PBEsol run on Cd1 Mn2 O6 Sn1 (No. 146) (remark: doubtful) finished: hole effective mass m_h* harmonically averaged over directions = 0.725 m0
PBEsol run on Ge4 Hf1 V4 Zr3 (No. 107) finished: enthalpy of formation = -0.7 eV/atom
r2SCAN run on VFeCoAl (F-43m) (remark: without LO-TO splitting) finished: highest-frequency Γ mode without LO–TO splitting = 376 cm-1
HSE06+D3 run on S (No. 20), -1.5% (001) biaxial strain finished: cell volume per atom = 27 A^3/atom [observed: unstrained S (Fddd): volume 25.78 Å³/atom (diffraction)]